First-principles data

SCOC (Sr$_{2}$CuO$_{2}$Cl$_{2}$) (I4/mmm) (on the r2SCAN structure) was studied in r²SCAN with independent particles and G0W0's gap, at long wavelengths, where its refractive index (RI) equals 2.12 and its linear birefringence equals 0.368.
When CeO2 (Fm-3m) is measured, the refractive index is 2.4. Within HSE06, ceria (ceric oxide) (Fm$\bar{3}$m) (on the r2SCAN structure) (remark: on the structure from r²SCAN, of the electrons alone, at long wavelengths) is found to have a refractive index (RI) of 2.39 and a linear birefringence of 0.000.
In the lab, CaF2 (Fm-3m) shows a refractive index of 1.434 (fluorite, visible light). In the lab, CaF2 (Fm-3m) shows a size of the birefringence of 0.0025 (evaporated film, from columnar microstructure, optic axis normal to film). Within HSE06, calcium difluoride (CaF$_{2}$) (Fm$\bar{3}$m) (on the r2SCAN structure) (remark: on the structure from r²SCAN, of the electrons alone, at long wavelengths) is found to have a refractive index (RI) of 1.45 and a linear birefringence of 0.000.
Experimentally, BPO4 (I-4) has a refractive index of 1.597 (high-cristobalite type, at 589 nm, mean index) and a size of the birefringence of 0.0052 (at 1014 nm). Within RPBE, cristobalite-type BPO4 (I-4) (remark: of the electrons alone, at long wavelengths) is found to have a refractive index (RI) of 1.60 and a linear birefringence of 0.00592.
monazite samarium(III) phosphate was studied in r2SCAN (remark: of the electrons alone, at long wavelengths), where its refractive index (RI) equals 1.82 and its linear birefringence equals 0.0670.
Within PBE+U, spinel cadmium dichromium tetraoxide (Fd$\bar{3}$m) (remark: of the electrons alone, at long wavelengths) is found to have a refractive index (RI) of 2.33 and a linear birefringence of 0.000.
When RbCl (Fm-3m) is measured, the refractive index is 1.494 (NaCl type, at 589 nm, 291 K). Within LDA, rock salt rubidium chloride (remark: of the electrons alone, at long wavelengths) is found to have a refractive index (RI) of 1.59 and a linear birefringence of 0.000.
When Li2SO4·H2O (P21) is measured, the refractive index is 1.4588 (single crystal, at 1709 nm, middle principal value, 298 K) and the size of the birefringence is 0.025 (single crystal, at 532 nm). Li2SO4·H2O (P21) was studied in r²SCAN0 (remark: of the electrons alone, at long wavelengths), where its refractive index (RI) equals 1.45 and its linear birefringence equals 0.0276.
natisite-type GeLi$_{2}$O$_{5}$Ti was studied in r²SCANh (remark: of the electrons alone, at long wavelengths), where its refractive index (RI) equals 1.83 and its linear birefringence equals 0.0676.
Within r²SCAN0, disodium ditungstate (Na$_{2}$W$_{2}$O$_{7}$) (Cmce) (remark: of the electrons alone, at long wavelengths) is found to have a refractive index (RI) of 1.70 and a linear birefringence of 0.151.
tetragonal spinel lithium zinc niobate (P4$_{3}$22) was studied in revPBE+D3 (remark: of the electrons alone, at long wavelengths), where its refractive index (RI) equals 2.13 and its linear birefringence equals 0.0538.
Within r²SCAN+rVV10 with independent particles and G0W0's gap, bismuthinite (bismuth sulphide) (on the r2SCAN+rVV10 structure) (remark: at long wavelengths) is found to have a refractive index (RI) of 3.42 and a linear birefringence of 0.284.
When Pb5(PO4)3Cl (P63/m) is measured, the refractive index is 2.058 (pyromorphite, at 589 nm) and the size of the birefringence is 0.008 (pyromorphite, single crystal, at 589 nm). pyromorphite (lead chloride phosphate) was studied in r²SCAN0 (remark: of the electrons alone, at long wavelengths), where its refractive index (RI) equals 1.94 and its linear birefringence equals 0.00175.
In the lab, Y3Ga5O12 (Ia-3d) shows a refractive index of 1.93 (single crystal, at 633 nm). YGG (Y$_{3}$Ga$_{5}$O$_{12}$) (Ia$\bar{3}$d) was studied in PBE+D3 (remark: of the electrons alone, at long wavelengths), where its refractive index (RI) equals 2.04 and its linear birefringence equals 0.000.
In experiments on ZnTe (F-43m), the refractive index is 2.719 (at 2000 nm, 293 K, recommended fit to published measurements). Within HSEsol, ZnTe (F-43m) (remark: of the electrons alone, at long wavelengths) is found to have a refractive index (RI) of 2.73 and a linear birefringence of 0.000.
Co$_{4}$Nb$_{2}$O$_{9}$ (P$\bar{3}$c1) (on the r2SCAN+D4 structure) was studied in PBEsol+U (remark: on the structure from r²SCAN+D4, of the electrons alone, at long wavelengths), where its refractive index (RI) equals 2.50 and its linear birefringence equals 0.115.